Simulation summary

Crystal & Space group & Case & Theory & Remark & Result & experiment \\
\hline
La$_{3}$AuGa$_{2}$ & P4/mmm & - & r2SCAN+SOC & - & density of states within about 0.4 eV of the Fermi level 0.757 states/eV per atom & - \\
PtAg$_{8}$ & I4/mmm & - & r²SCAN & - & volume 17 Å³ per atom & - \\
SnSi$_{5}$C$_{6}$ & P3m1 & - & PET-OMat-S (machine-learned potential) & - & volume 11 Å³ per atom & - \\
ordered MgPbS$_{0.5}$Se$_{1.5}$ & P3m1 & at the lattice parameters of Mg$_{2}$Hg$_{2}$SSe$_{3}$ & HSE06 & - & computed band gap 1.0 eV & - \\
AlSn$_{3}$Cu$_{2}$ & Fmm2 & - & MACE-MPA-0 (machine-learned potential) & without LO-TO splitting & highest zone-center phonon frequency 150 cm⁻¹ & - \\
Sr2ZnPBi & P21/m & - & PBEsol & - & shear modulus (Hill average) 19.36 GPa; Young's modulus (Hill average) 48.91 GPa; Poisson's ratio (Hill average) 0.263; longitudinal speed of sound in a polycrystal 3.362 km/s; transverse speed of sound in a polycrystal 1.906 km/s & - \\
Pt$_{3}$S$_{2}$Se$_{2}$Te$_{2}$ & Cm & - & PBEsol & - & density of states within about 0.4 eV of the Fermi level 0.320 states/eV per atom; shear modulus (Hill average) 37.19 GPa; Young's modulus (Hill average) 92.71 GPa; Poisson's ratio (Hill average) 0.246; longitudinal speed of sound in a polycrystal 3.405 km/s; transverse speed of sound in a polycrystal 1.976 km/s & - \\
LuMg2As2 & P-3m1, #164 & same cell size and shape as Mg2LaAs2 & r²SCAN & - & computed band gap 0.0 eV & - \\
BaLaIr$_{2}$Ge$_{6}$ & Amm2 & - & r²SCAN & - & density of states within about 0.2 eV of the Fermi level 0.311 states/eV per atom; shear modulus (Hill average) 55.43 GPa; Young's modulus (Hill average) 140.6 GPa; Poisson's ratio (Hill average) 0.268; longitudinal speed of sound in a polycrystal 4.446 km/s; transverse speed of sound in a polycrystal 2.503 km/s & - \\
Ba$_{2}$CdTeO$_{6}$ & R-3 & +3.6% (0001) biaxial strain & PBEsol & - & volume 15 Å³ per atom & - \\
CaAl$_{2}$B$_{2}$O$_{7}$ & R32 & - & HSE06+BSE & - & binding energy of the lowest direct exciton 1.194 eV; energy of the lowest bright exciton 5.326 eV; refractive index at 589 nm with excitons 1.639 & - \\
Ga2Al2PN3 & P3m1 & - & HSE06 & doubtful: it includes the strain energy of another functional's geometry & formation energy -0.6 eV per atom & - \\
Nb3Ir & Pm-3n & +0.5% biaxial strain in the (001) plane & PBEsol & - & density of states within about 0.2 eV of the Fermi level 0.688 states/eV per atom; energy relative to the unstrained cell 1.287 meV/atom; mean in-plane stress, positive in tension 2.499 GPa & - \\
Cd$_{6}$STe$_{5}$ & C222 & - & PET-OMAD-S (machine-learned potential) & - & bulk modulus 42 GPa & - \\
reidite (ZrSiO$_{4}$) & - & +0.8% (001) biaxial strain & r²SCAN & - & energy relative to the unstrained cell 1.942 meV/atom; mean in-plane stress, positive in tension 3.906 GPa & - \\
In$_{4}$HfO$_{8}$ & C2/m & - & SG4 & - & volume 15 Å³ per atom & - \\
AlInS$_{2}$Se & Cc & - & M05-2X & - & computed band gap 5.4 eV & - \\
GaAl$_{2}$P$_{3}$ & Imm2 & -1% axial strain in the [100] direction & B3LYP & - & computed smallest direct gap 3.212 eV & - \\
orthorhombic PdSi & - & - & r2SCAN+SOC & - & computed band gap 0.0 eV & band gap 0 eV (B31, a metal, no gap) \\
In$_{2}$SeBr$_{4}$ & I4/mmm & - & PBEsol & - & volume 33 Å³ per atom & - \\
TaIr & P4/mmm & - & AM05 & - & computed band gap 0.0 eV & - \\
PbSnO3 & R-3 & - & HSE06 & - & computed band gap 4.3 eV & PbSnO3 (Fd-3m): band gap 2.8 eV (powder, UV-vis diffuse reflectance) \\
ordered In$_{0.5}$Ga$_{0.5}$S & R3m & at the lattice parameters of InGaSe$_{2}$ & LDA & - & computed smallest direct gap 0.461 eV & - \\
SrZrSeO$_{6}$ & P312 & - & PBEsol & without LO-TO splitting & highest zone-center phonon frequency 674 cm⁻¹ & - \\
In5P4Sb & Imm2 & -2.4% biaxial strain in the (100) plane & r2SCAN+D3(BJ)-ATM+SOC & - & volume 26 Å³ per atom & - \\
Y$_{3}$As$_{2}$ & R-3m & - & PBEsol & - & bulk modulus 59 GPa & - \\
Sr$_{2}$PdPtCd$_{6}$ & Amm2 & - & PBEsol & without LO-TO splitting & highest zone-center phonon frequency 174 cm⁻¹ & - \\
Nb$_{6}$GaBi & Pm-3 & - & PBEsol & - & formation energy -0.1 eV per atom & - \\
ordered In$_{0.4}$Al$_{0.6}$As$_{0.4}$Sb$_{0.6}$ & R3m & - & HSE06 & - & formation energy -0.3 eV per atom & - \\
LaPdZnGe$_{2}$ & I-4m2 & biaxially strained by +2% in the (110) plane, cell otherwise fixed & r²SCAN & - & mean distance to the nearest neighbour 2.720 Å; shortest distance from La to its first shell of neighbours 3.281 Å; longest distance from La to its first shell of neighbours 3.462 Å & - \\
LiHfIrSn & F-43m & - & HSE06 & - & computed smallest direct gap 2.916 eV & - \\
Rb2SiP2 & Ibam & - & vdW-DF-C09 & - & mean electron effective mass 0.58 electron masses & - \\